Simulation summary

| formula | space group | case | functional | remark | result | expt. |
|---|---|---|---|---|---|---|
| delta′-LiAl3 | - | - | r2SCAN+D3(BJ)-ATM | - | atomic volume 15.7 Å^3/atom | - |
| HgZn3S3Te | Cm | +1.5% uniaxial strain along [001] | PBEsol | - | atomic volume 22.7 Å^3/atom | - |
| ZrTiN2 | P4/mmm | -1.5% uniaxial strain along [001] | LDA | - | N(E) within ~0.2 eV of E_F 0.390 states/eV per atom; average Fermi velocity 7.758 10⁵ m/s | - |
| Cu3PSe4 | Pmn21 | (100) plane strained biaxially by -1% | HSEsol | - | calculated band-gap energy 1.10 eV | unstrained Cu3PSe4 (Pmn21): band gap = 1.35 eV (optical band gap) |
| SnO | - | sheet, +4% uniaxial strain in its plane, at right angles to a shortest lattice vector, other dimensions held | WC | - | calculated band-gap energy 2.47 eV | - |
| CdZnSnO4 | Pmma | (001) plane strained biaxially by -0.8% | SevenNet-0 (machine-learned potential) | - | E_strain 0.929 meV per atom; mean biaxial stress (tension positive) -1.391 GPa | - |
| AgInCuSn | Pmn21 | under +3.6% shear between [100] and [010] | PBEsol | - | N(E) within ~0.2 eV of E_F 0.359 states/eV per atom; E_strain 2.499 meV per atom; shearing stress (τ) 1.010 GPa | - |
| NbNiAs | Pnma | - | PBE | - | unit-cell parameter a 6.334 Å; length of lattice vector b 3.736 Å; unit-cell parameter c 7.308 Å | - |
| hcp Ru | P63/mmc | at 4 GPa | WC | - | atomic volume 13.3 Å^3/atom | Ru (P63/mmc) at ambient pressure: volume = 13.57 Å³/atom (diffraction) |
| InGa2BSb4 | P3m1 | - | MACE-MPA-0 (machine-learned potential) | - | Voigt–Reuss–Hill shear modulus 22.83 GPa; E_VRH 59.72 GPa; C11 78.66 GPa; C12 36.46 GPa; C13 32.58 GPa; C33 109.4 GPa | - |
| wurtzite GaP | P63mc | - | PBEsol | without LO-TO splitting | ω_max(Γ) 367 cm^-1 | GaP (F-43m): highest zone-centre phonon = 364.2 cm⁻¹ (far-infrared ellipsometry) |
| RuCoNi2Si8 | P4mm | -3% biaxial strain in the (100) plane | PET-OMat-S (machine-learned potential) | - | atomic volume 13.3 Å^3/atom | - |